DFT results

MgPb (P4/mmm, no. 123), (1 1 0) face, 13.1 Å thick layer
functional: DFT (PBE)
mean distance to the closest neighbouring atom: 3.211 Å
slab thickness d between the centres of the outermost atoms: 10.41 Å
shortest interatomic distance: 3.185 Å

ThCoAu (P6_3/mmc, no. 194)
functional: PET-OMat-S (machine-learned potential)
volume: 21.2 A^3/atom

FePd3 (Pmmm, no. 47), (1 1 0) face, 6.7 Å thick layer
functional: DFT (PBE)
mean distance to the closest neighbouring atom: 2.659 Å
slab thickness d between the centres of the outermost atoms: 4.580 Å
shortest interatomic distance: 2.588 Å

Re2WMoO12 (P4mm)
functional: DFT (PBE)
remark: doubtful: the cell and its end members may not have kept one structure
mixing enthalpy with respect to P4mm W3MoO12 and P4mm Re3MoO12: 7.559 meV atom⁻¹

MnCoSi (Pnma, no. 62), (0 1 0) face, 7.1 Å thick layer
functional: DFT-LDA
theoretical electronic band gap: 0.00 eV

3R-niobium diselenide, two-dimensional crystal, 3-layer-thick film
functional: PBE+D3(BJ)
DOS near EF (about ±0.2 eV): 0.867 states/eV per atom

ordered GeS0.5Te0.5 (R3m, no. 160)
functional: HSE06@PBE
theoretical minimum direct energy gap: 0.559 eV

SnGe2Te3 (Cm, no. 8), (0 1 0) face, 8.6 Å thick layer
functional: HSE06 hybrid DFT
electron affinity χ: 3.90 eV

corundum-type In2O3 (R-3c)
functional: DFT (PBE)
volume: 13.2 A^3/atom
experiment: volume = 12.61 Å³/atom (diffraction)

TiMoS4 (P-6m2, no. 187), Se_S (next to 3 Mo), 1/16 substitution
functional: PET-OMat-S (machine-learned potential)
remark: doubtful: it includes the strain energy of another functional's geometry
substitutional energy: 0.22 eV

sulfur (Pm-3m, no. 221)
functional: rev-vdW-DF2
theoretical electronic band gap: 0.00 eV
experiment: S (orthorhombic, Fddd): band gap = 2.6 eV

CaCH2O3Cl (C2/m, no. 12), Sc_Ca, 1/4 substitution
functional: r2SCAN meta-GGA
substitutional energy: 0.89 eV

SnSiO4 (P2), neutral Sn vacancy (site 1 of 2), 36-atom cell
functional: DFT (PBEsol)
theoretical largest energy gap near the Fermi level: 2.112 eV
theoretical gap between the highest occupied and lowest unoccupied levels: 0.000 eV

cubic indium nitride, (1 1 0) face, 7.1 Å thick layer
functional: DFT (PBE)
surface energy γ: 1.26 J m-2

bcc titanium
functional: DFT (PBEsol)
DOS near EF (about ±0.4 eV): 2.289 states/eV per atom

Al3AsSb2 (P3m1, no. 156), Si_Sb (site 1 of 4), 1/12 substitution
functional: PBE0
theoretical gap between the highest occupied and lowest unoccupied levels: 0.000 eV

Al3Ga3PN5 (P1, no. 1)
functional: DFT (PBEsol)
average electron effective mass: 0.21 m0

WSiC2 (Pmn2_1, no. 31), (0 1 0) face, 19.9 Å thick layer
functional: DFT (PBE)
remark: doubtful: it includes the strain energy of another functional's geometry
surface energy γ: 2.63 J m-2

tetragonal rutile tin dioxide, (0 0 1) face, 6.4 Å thick layer
functional: DFT (PBEsol)
valence band maximum below the vacuum level: 6.94 eV
experiment: SnO2 (P42/mnm): ionisation energy = 8.6 eV

RbO (Immm, no. 71)
functional: TPSS
theoretical minimum direct energy gap: 2.424 eV

fergusonite YNbO4 (C2/c), Ta substituting for Nb, 1 in 4
functional: HSE06@PBE
theoretical largest energy gap near the Fermi level: 5.662 eV
theoretical gap between the highest occupied and lowest unoccupied levels: 5.662 eV
experiment: undoped YNbO4 (monoclinic fergusonite, C2/c): band gap = 4.55 eV (powder, UV-vis diffuse reflectance)

Heusler MnNi2Sb (Fm-3m, no. 225), (1 1 0) face, 4.2 Å thick layer
functional: r2SCAN meta-GGA
WF: 4.32 eV

HfZrO4 (P-4m2), neutral Hf interstitial, 24-atom cell
functional: r2SCAN meta-GGA
greatest distance moved by any host atom: 2.497 Å

LaIn3 (Pm-3m, no. 221), (1 1 1) face, 10.9 Å thick layer
functional: DFT (PBEsol)
surface energy γ: 0.83 J m-2

cadmium iodide, two-dimensional crystal
functional: HSE06 hybrid DFT
valence band maximum below the vacuum level: 7.11 eV

antifluorite magnesium germanide, (1 1 1) face, 11.0 Å thick layer
functional: r2SCAN meta-GGA
electron affinity χ: 2.53 eV

MgZn2Te3 (P3m1, no. 156), (11-20) face, 6.5 Å thick layer
functional: r2SCAN meta-GGA
surface energy γ: 0.35 J m-2

Ga4ScAlN6 (Cm, no. 8), C_N (site 2 of 6), 1/18 substitution
functional: DFT (PBE)
cell spin magnetic moment: 1 Bohr magnetons
maximum atom-resolved spin moment: 0.416 Bohr magnetons

BSbO4 (I-4), neutral B vacancy, 24-atom cell
functional: HSE06 hybrid DFT
theoretical largest energy gap near the Fermi level: 1.027 eV
theoretical gap between the highest occupied and lowest unoccupied levels: 0.938 eV
cell spin magnetic moment: 3 Bohr magnetons
maximum atom-resolved spin moment: 0.615 Bohr magnetons

indium(I) chloride (Cmcm, no. 63), (0 0 1) face, 9.0 Å thick layer
functional: HSE06@PBE
electron affinity χ: 3.12 eV

δ′-niobium nitride (P6_3/mmc, no. 194), (10-10) face, 7.7 Å thick layer
functional: CHGNet 0.3.0 (machine-learned potential)
surface energy γ: 0.77 J m-2

YSc2Al3N6 (Cm, no. 8)
functional: PET-MAD-S 1.6 (machine-learned potential)
E_f: -1.60 eV per atom